## Hf$_{4}$Si$_{2}$CN in P-3m1
HSE12s results
lowest optical phonon at the zone centre (negative if imaginary): 67.70 cm⁻¹

## alpha-Ta, +0.5% equibiaxial strain in (111)
LAK results
density of states within about 0.2 eV of the Fermi level: 1.285 states/eV per atom
mean Fermi velocity: 5.726 10⁵ m/s
energy relative to the unstrained cell: 0.982 meV/atom
mean in-plane stress, positive in tension: 1.660 GPa

## PbNiPt$_{2}$O$_{6}$ in Cmmm
PBEsol+DMFT results
largest lasting moment of a d shell in the paramagnet: 1.773 μB
largest instantaneous moment of a d shell: 1.857 μB

## Al$_{3}$B$_{2}$Sb$_{5}$ in I-4m2, -1.5% equibiaxial strain in (001)
HSE06 results
volume: 24 Å³/atom

## PuRu3C in Pm-3m
PBEsol results
density of states within about 0.2 eV of the Fermi level: 2.021 states/eV per atom
spin polarisation near the Fermi level: 78.78 %
largest spin moment on one atom: 4.249 μB

## Nb$_{4}$Al$_{3}$ in I4/mmm, +1.5% equibiaxial strain in (001)
PBEsol results
density of states within about 0.2 eV of the Fermi level: 0.960 states/eV per atom
energy relative to the unstrained cell: 5.618 meV/atom
mean in-plane stress, positive in tension: 3.820 GPa

## Ba$_{2}$MnO$_{3}$ in P-3m1, at p = 16 GPa
HSE06 results
volume: 15 Å³/atom
expt.: Ba2MnO3 (Cc) at ambient pressure: volume 17.88 Å³/atom (diffraction)

## C$_{52}$H$_{32}$N$_{6}$ in P-1, at p = 1 GPa
rVV10 results
remark: doubtful
lattice constant a: 8.001 Å
lattice constant c: 14.40 Å
change in volume: -5.907 %
expt.: C52H32N6 (P-1): a = 8.654, b = 8.868, c = 14.316 Å (single crystal, 295 K, single-crystal X-ray diffraction, on the paper's own axes)

## In4PAsSb2 in Aem2, at 2 GPa
r²SCAN results
lattice constant a: 8.800 Å
lattice constant b: 8.776 Å
lattice constant c: 12.36 Å
density: 5.629 g/cm³
mean distance to the nearest neighbour: 2.625 Å
shortest distance from As to its first shell of neighbours: 2.611 Å

## SnTaMoS6 in P3m1, at 1.5 GPa
MS-B86bl results
computed band gap: 0.0 eV

## BaMn$_{2}$As$_{2}$ in I4/mmm
SCAN results
magnetic moment: 0.0 μB/atom

## Mg$_{2}$Zn$_{2}$S$_{3}$Se in P3m1
HSE03 results
computed band gap: 2.8 eV

## La$_{3}$Te$_{4}$ in R-3m, with the lattice vectors of La$_{3}$Se$_{4}$
r2SCAN+rVV10 results
mean distance to the nearest neighbour: 3.056 Å
mean distance from the Te site to its first shell of neighbours: 3.098 Å

## Cu$_{3}$TaS$_{3}$Te in R3m, +1% strain applied along the [1-100] axis
HSE06 results
computed band gap: 2.5 eV

## V$_{3}$PtB$_{4}$ in Pmmm, -1.5% equibiaxial strain in (001)
r²SCAN results
volume: 9 Å³/atom

## SrCoZn$_{3}$ in Pm-3m, at p = 15 GPa
MACE-MPA-0 (machine-learned potential) results
volume: 17 Å³/atom

## Sc₄AsTeSeS in Imma, no. 74, Imma-type order, 100% pairs of dissimilar atoms
HSE06 results
computed band gap: 0.0 eV

## CoCuAl$_{2}$ in I4/mmm
PBEsol+DMFT results
largest lasting moment of a d shell in the paramagnet: 0.223 μB
largest instantaneous moment of a d shell: 1.324 μB
mass enhancement of the quasiparticles: 1.365

## MgMnSn in P4/nmm, ↑↓↑↓ spin stacking of (001) planes
v2-sregTM results
density of states within about 0.4 eV of the Fermi level: 0.568 states/eV per atom
largest spin moment on one atom: 2.480 μB

## C$_{6}$H$_{6}$N$_{2}$O$_{2}$Te in P-1, -2% equibiaxial strain in (001)
HSE06+D3(BJ) results
computed smallest direct gap: 2.999 eV
hole mass (harmonic mean over directions): 2.063 m_e

## SnO in Pmn2$_{1}$
PBEsol+D3(BJ) results
computed band gap: 1.3 eV
expt.: SnO (P4/nmm): band gap 0.7 eV

## O in Cmcm, starting from the P-1 structure
rVV10 results
shear modulus (Hill average): 6.65 GPa
Young's modulus (Hill average): 17.68 GPa
energy relative to the Cmcm structure: 0.00 meV/atom
Poisson's ratio (Hill average): 0.330

## W$_{2}$Mo$_{2}$Se$_{3}$Te$_{5}$ in Cm, at p = 4 GPa
mTASK results
remark: doubtful
electron effective mass: 0.47 m_e

## monoclinic benzene (C$_{6}$H$_{6}$), at p = 4 GPa
r2SCAN+D3(BJ) results
electron effective mass: 1.01 m_e

## C6H8N2O2 in P21/c, at 2 GPa
optB86b-vdW results
electron effective mass: 2.42 m_e

## CTe$_{2}$ in Pnma
rVV10 results
volume: 34 Å³/atom

## SbAs$_{3}$Se$_{6}$ in P2$_{1}$/m, +0.8% strain applied along the [100] axis
rev-vdW-DF2 results
electron effective mass: 0.19 m_e

## Cs$_{2}$NaNbOH$_{5}$ in I4mm
r²SCAN results
remark: doubtful: the average over energy may be far from the value at the Fermi level itself, and can even change the other way
density of states within about 0.2 eV of the Fermi level: 0.503 states/eV per atom

## InGa2B3As6 in P3m1
HSE06 results
remark: doubtful: it includes the strain energy of another functional's geometry
formation energy: 0.0 eV/atom

## Ag$_{4}$CuBr$_{5}$ in R3m
HSE06 results
volume: 29 Å³/atom

## YZnSb in P6$_{3}$/mmc
PBEsol results
formation energy: -0.6 eV/atom

## Y3Rh2AuIn3 in P-62m
PET-OMAD-S (machine-learned potential) results
remark: without LO-TO splitting
highest zone-center phonon: 175 cm-1